DFT results

When HfGe2 in Cmcm, No. 63 ([001] axis strained uniaxially by +2%) is calculated with PBEsol, the volume is 17.5 Å³/atom. As measured, unstrained HfGe2 (Cmcm) has a volume of 18.03 Å³/atom (diffraction).
When PtS in P4_2/m, No. 84 ((001) in-plane biaxial strain of -1.5%) is calculated with GFN1-xTB (tight binding), the volume is 17.6 Å³/atom. Experimentally, unstrained PtS (P42/mmc) has a volume of 18.36 Å³/atom (diffraction).
We ran HSE06 on W2LaSiGeC in P4mm, No. 99 and found that its volume is 16.5 Å³/atom.
When Tl2Fr2I3Br in Pm, No. 6 is calculated with PET-MAD-S 1.6 (machine-learned potential), the volume is 49.5 Å³/atom.
We ran PBEsol on Al2Ga3N4P in R3m, No. 160 ((10-10) in-plane biaxial strain of -1%) and found that its volume is 12.3 Å³/atom.
When Al2PAs in P-4m2 (at 8 GPa) is calculated with PBEsol, the volume is 19.9 Å³/atom.
We ran optB88-vdW on TiW2Si2C5 in P3m1, No. 156 and found that its volume is 12.1 Å³/atom.
We ran PET-MAD-S 1.6+D3(BJ) (machine-learned potential) on PbSi4C5 in I-4m2 and found that its volume is 11.6 Å³/atom.
When AlCu2Mo in Cmmm, No. 65 is calculated with r2SCAN, the volume is 13.1 Å³/atom.
We ran r2SCAN on HfGeS2 in R-3m, No. 166 and found that its volume is 22.2 Å³/atom.
When SnInSb in P6_3mc, No. 186 is calculated with PET-MAD-S 1.6 (machine-learned potential), the volume is 30.4 Å³/atom.
When ordered Cs0.5Rb0.5H in R3m, No. 160 is calculated with r2SCAN, the volume is 29.3 Å³/atom.
We ran HSE06 on PbGe3Si in Imm2, No. 44 ([010] axis strained uniaxially by -1.5%) and found that its volume is 25.2 Å³/atom.
When LuNaS2 in R-3m, No. 166 ((0001) in-plane biaxial strain of +3%) is calculated with r2SCAN, the volume is 22.5 Å³/atom. When unstrained LuNaS2 (R-3m) is measured, the volume is 21.69 Å³/atom (300 K, diffraction).
When D019 Ir3Mo is calculated with LDA, the volume is 14.1 Å³/atom. Measurements on it find a volume of 14.29 Å³/atom (diffraction).
When Al2InAu3 in P4/mmm, No. 123 is calculated with HSE06, the volume is 18.1 Å³/atom.
We ran r2SCAN on SnAuIrHf in I-4m2, No. 119 and found that its volume is 18.2 Å³/atom.
When FeNaO6Br in P312, No. 149 is calculated with MACE-MPA-0+D3(BJ) (machine-learned potential) (remark: doubtful: it relaxed to a cell whose proportions differ from the given one's by over 8%), the volume is 12.0 Å³/atom.
When InAlRaBr6 in R3, No. 146 is calculated with rev-vdW-DF2, the volume is 38.0 Å³/atom.
When ScAuSe2 in R-3m is calculated with SevenNet-0 (machine-learned potential), the volume is 27.5 Å³/atom.
When R-Nb2O5 ([001] axis strained uniaxially by -1%) is calculated with HSE06, the volume is 13.8 Å³/atom. When unstrained Nb2O5 (C2/m) is measured, the volume is 14.64 Å³/atom (diffraction).
We ran PET-MAD-S 1.6 (machine-learned potential) on GaAl2B6 in R-3m, No. 166 and found that its volume is 8.7 Å³/atom.
When LuBrI2 in P2_1/m, No. 11 ((010) in-plane biaxial strain of -1.5%) is calculated with rVV10, the volume is 35.4 Å³/atom.
When delafossite InCuO2 in R-3m, No. 166 ([11-20] axis strained uniaxially by -0.75%) is calculated with r2SCAN, the volume is 13.6 Å³/atom. When unstrained InCuO2 (R-3m) is measured, the volume is 13.60 Å³/atom (diffraction).
We ran optPBE-vdW on Ga2NSb in Pmc2_1, No. 26 and found that its volume is 19.7 Å³/atom.
When Cu4Ca2SeS3 in Cm, No. 8 is calculated with LDA, the volume is 16.7 Å³/atom.
We ran rev-vdW-DF2 on TaLiNaCsS4 in I-4, No. 82 (at 2 GPa) and found that its volume is 26.0 Å³/atom.
When ScLaO2 in R-3m, No. 166 is calculated with r2SCAN, the volume is 19.6 Å³/atom.
When La2Ni3Ge in P-6m2 is calculated with LDA, the volume is 18.8 Å³/atom.
When Ca2Sr2Rb3CsAs4 in Fmm2, No. 42 (at 1 GPa) is calculated with optB88-vdW, the volume is 36.5 Å³/atom.
When ordered Mg0.8Cd0.2S in R3m, No. 160 is calculated with PBEsol, the volume is 23.0 Å³/atom.
When SnYCsCl6 in P312, No. 149 ((0001) in-plane biaxial strain of -1.5%) is calculated with PBEsol, the volume is 36.5 Å³/atom.